Simulation summary

Within PET-OMAD-S (machine-learned potential), In5P2Bi2Sb in C2 (+0.75% biaxial strain in the (001) plane) is found to have an E_strain of 0.689 meV atom⁻¹ and an avg. in-plane stress (+ = tension) of 0.490 GPa. Within PBEsol, the silver cadmium aluminum telluride AgCd2AlTe4 in No. 121 (remark: without LO-TO splitting) is found to have a highest phonon wavenumber at q = 0 (without LO–TO splitting) of 297 1/cm. the indium tin fluoride In2SnF4 in No. 139 was studied in r2SCAN+rVV10, where its volume per atom equals 17.9 A^3/atom. Within r2SCAN0, CI3F in No. 62 (at 3 GPa) is found to have a calculated bandgap energy of 3.48 eV. Within HSE06+D3, HI3 in No. 11 is found to have a shortest I–neighbor distance in the first coordination shell of 1.615 angstrom and a maximum first-shell I–neighbour separation r_max of 3.393 angstrom. Within PBEsol, the cadmium indium antimonide Cd6InSb in No. 139 (remark: doubtful) is found to have an electronic DOS in a window of about ±0.2 eV centered on the Fermi energy of 0.483 states/eV per atom. LaYRe2CSi2 in No. 8 was studied in HSE06, where its electronic DOS in a window of about ±0.2 eV centered on the Fermi energy equals 0.418 states/eV per atom. Within r2SCAN, V3Si5C8 in P3m1 (on the lattice of Nb3Si5C8) is found to have an electronic DOS in a window of about ±0.4 eV centered on the Fermi energy of 0.306 states/eV per atom, a spin polarisation in the vicinity of the Fermi level of 82.32 % and a maximum local spin moment of 1.113 Bohr magnetons. the Fe-Pd-Pt-Au compound FePdPtAu5 in No. 25 was studied in PBEsol+DMFT (remark: not the ground state), where its calculated bandgap energy equals 0.00 eV. the Pt-Co-Al compound Pt4CoAl5 in No. 123 (+1.5% shear strain between [001] and [100]) was studied in HSE06, where its magnetization M equals 0.12 μ_B/atom. Within r2SCAN+rVV10, Mo4Te5S3 in Cm (+4.5% shear strain between [001] and [010]) is found to have an average nearest-neighbor distance of 2.525 angstrom, a shortest Te–neighbor distance in the first coordination shell of 2.682 angstrom and a maximum first-shell Te–neighbour separation r_max of 2.754 angstrom. the Fe-Co-Pt compound FeCo4Pt in No. 191 (+4.5% shear strain between [0001] and [11-20]) was studied in r2SCAN-L, where its magnetization M equals 1.68 μ_B/atom. Within r2SCAN, the strontium copper nickel phosphide SrCuNiP2 in No. 5 is found to have a volume per atom of 15.9 A^3/atom. the Fe-Co-Pd-Ni compound Fe4Co2PdNi in No. 38 was studied in PBEsol, where its magnetization M equals 1.86 μ_B/atom. Within PBEsol0, SnGeSc4S8 in No. 160 (on the lattice of SnGeSc4Se8) is found to have a calculated E_g (direct) of 2.653 eV. Within HSE06, the magnesium cadmium zinc telluride Mg2CdZnTe4 in No. 121 is found to have a volume per atom of 32.9 A^3/atom. Pb3GeS4 in No. 31 was studied in HSE06, where its calculated E_g (direct) equals 1.712 eV. Within rev-vdW-DF2, BiAt3 in No. 148 is found to have a density of 7.665 g/cm^3, an average nearest-neighbor distance of 3.184 angstrom, a length of lattice vector a of 7.723 angstrom, a lattice parameter c of 21.11 angstrom and an average of the 6 shortest interatomic distances from the Bi site of 3.197 angstrom. Within r2SCAN, Co2ZnGa in I4/mmm is found to have a magnetization M of 0.00 μ_B/atom. the yttrium titanium oxide Y3TiO in No. 221 was studied in r2SCAN+SOC, where its magnetization M equals 0.60 μ_B/atom. the strontium gold phosphide Sr2AuP in No. 160 (on the lattice of Ba2AuP) was studied in WC (remark: doubtful), where its harmonic mean of the directional hole effective masses equals 1.635 m_e. Experiment gives MnB (Pnma) a volume of 8.59 Å³/atom (300 K, diffraction). the manganese boride MnB in No. 141 was studied in HISS (remark: doubtful), where its volume per atom equals 9.6 A^3/atom. the lutetium thallium carbide Lu3TlC in No. 221 was studied in PBEsol, where its softest optical mode frequency at q = 0 (negative if unstable) equals 78.52 1/cm. Within HSE06, Ni8Sb2P in No. 12 is found to have a volume per atom of 12.3 A^3/atom. the rubidium platinum arsenide Rb4PtAs2 in No. 166 was studied in PBEsol, where its electronic DOS in a window of about ±0.2 eV centered on the Fermi energy equals 0.913 states/eV per atom. ordered Hf2.5Zr0.5Se4 in No. 1 (+1% uniaxial strain along [001]) was studied in r2SCAN, where its maximum first-shell Se–neighbour separation r_max equals 2.917 angstrom and its average Poisson strain equals -0.330 %. Within PET-OMAD-S (machine-learned potential), the Au-Ag-Cd compound Au4Ag2Cd3 in No. 12 is found to have a bulk modulus of 110 GPa. Within HSE06, the tantalum molybdenum nitride TaMoN2 in No. 187 is found to have an E_form of -0.71 eV atom⁻¹. D0a TiCu3 was studied in HSE06, where its calculated bandgap energy equals 0.00 eV. the calcium nickel oxide CaNi4O8 in No. 166 was studied in MS0, where its maximum local spin moment equals 1.656 Bohr magnetons. Within PET-OMat-S (machine-learned potential), the Ni-In compound Ni5In2 in No. 66 is found to have a bulk modulus of 142 GPa. YOBr in No. 129 was studied in r2SCAN+rVV10, where its average electron effective mass equals 0.64 m_e.